rhombohedral Na$_2$SbNbO$_6$ (R$\bar{3}$, No. 148)
functional: SevenNet-l3i5+D3(BJ) (machine-learned potential)
minimum optical phonon frequency ω$_{min}$ at the Γ point (imaginary modes negative): 74.63 cm⁻¹

Pb4SSeTe2 (Pmm2, no. 25), +1.6% biaxial strain in the (010) plane
functional: r2SCAN meta-GGA
hole eff. mass (directional harmonic avg.): 0.138 m₀

fluorite-type CoSi2 (Fm-3m)
functional: optB88-vdW
atomic volume: 12.9 Å³/atom
measured: volume 12.87 Å³/atom (diffraction)

CdCuAl4O8 (F-43m), +1% biaxial strain in the (001) plane
functional: GGA-PBE
density of states within about 0.4 eV of the Fermi energy: 0.242 states/eV per atom
electron spin polarization in an energy window around E$_F$: -76.31 %
largest on-site spin moment: 0.596 μB
energy difference ΔE with respect to the unstrained lattice: 0.796 meV per atom
avg. in-plane stress (+ = tension): 1.461 GPa

Cu3S2Se (P-6m2)
functional: GGA-PBEsol
density of states within about 0.4 eV of the Fermi energy: 0.313 states/eV per atom

monoclinic Ga$_6$P$_2$AsSb$_3$ (Pm, No. 6), -0.8% biaxial strain in the (001) plane
functional: GGA-PBEsol
longest center-to-vertex distance in the P coordination polyhedron: 2.442 angstrom
relative change in the (001) interplanar spacing: 0.389 %

YInN2 (P-3m1), at 2 GPa
functional: GGA-PBEsol
volume change: -1.123 %

W4S7Se (P3m1), +0.5% biaxial strain in the (0001) plane
functional: optB88-vdW
calculated minimum direct band gap: 1.415 eV

monoclinic Sc$_2$Ga$_2$Al$_3$N$_7$ (Cm, No. 8)
functional: GGA-PBEsol
atomic volume: 9.5 Å³/atom

SiO2 (P6222), +2% biaxial strain in the (0001) plane
functional: GGA-PBEsol
calculated bandgap: 5.48 eV
measured: unstrained SiO2 (amorphous, fused silica): band gap 9.0 eV (298 K)

monoclinic SrC$_2$N$_2$S$_2$ (C2/c, No. 15), -1% biaxial strain in the (001) plane
functional: HSE06@PBE
calculated minimum direct band gap: 5.066 eV

HfZrTi2O8 (P2)
functional: MACE-MPA-0 (machine-learned potential)
atomic volume: 13.2 Å³/atom

orthorhombic TiAl (titanium aluminide) (Cmmm, No. 65)
functional: revTPSS
atomic volume: 15.9 Å³/atom

KFeSe2 (C2/c)
functional: SevenNet-0 (machine-learned potential)
atomic volume: 28.5 Å³/atom

rhombohedral BFO (R3c, No. 161), at 2 GPa
functional: PBEsol+U
largest on-site spin moment: 4.267 μB
measured: BiFeO3 (rhombohedrally distorted perovskite, R3c) at ambient pressure: ordered moment 4.11 μB (single crystal, for Fe)

rhombohedral K$_4$ZnP$_2$ (R$\bar{3}$m, No. 166), +1.5% shear strain between [0001] and [1-100]
functional: r2SCAN meta-GGA
conduction-band effective mass: 0.30 m₀

wurtzite GaN (P63mc)
functional: GGA-PBE
calculated bandgap: 1.73 eV
measured: band gap 3.5 eV (wurtzite)

hexagonal TiReSe$_4$ (P$\bar{6}$m2, No. 187)
functional: rev-vdW-DF2
atomic volume: 21.1 Å³/atom

tetragonal ScHf$_2$TaO$_8$ (I$\bar{4}$, No. 82)
functional: GGA-PBEsol
conduction-band effective mass: 1.70 m₀

rhombohedral ZnHgTe$_2$ (R3m, No. 160)
functional: PET-OMAD-S (machine-learned potential)
remark: without LO-TO splitting
highest optical phonon frequency at Γ: 174 cm⁻¹

tetragonal Sn$_3$Si$_7$ (I$\bar{4}$m2, No. 119), -1.5% uniaxial strain along [001]
functional: GFN1-xTB (tight binding)
atomic volume: 24.8 Å³/atom

BaTiO3 (Amm2), +1% biaxial strain in the (001) plane
functional: GGA-PBEsol
energy difference ΔE with respect to the unstrained lattice: 2.477 meV per atom
avg. in-plane stress (+ = tension): 3.373 GPa

trigonal CoZnOSe (P3m1, No. 156)
functional: CHGNet 0.3.0 (machine-learned potential)
bulk modulus: 65 GPa

K2NaAlF6 (Fm-3m), -1% biaxial strain in the (111) plane
functional: HSE03
calculated bandgap: 9.19 eV